DFT results

| compound | space group | method | volume per atom [Å^3/atom] | experiment |
|---|---|---|---|---|
| Mg₃BN₃ | P4/mmm | HSE06 | 11 | Mg3BN3 (P63/mmc): volume = 12.46 Å³/atom (diffraction) |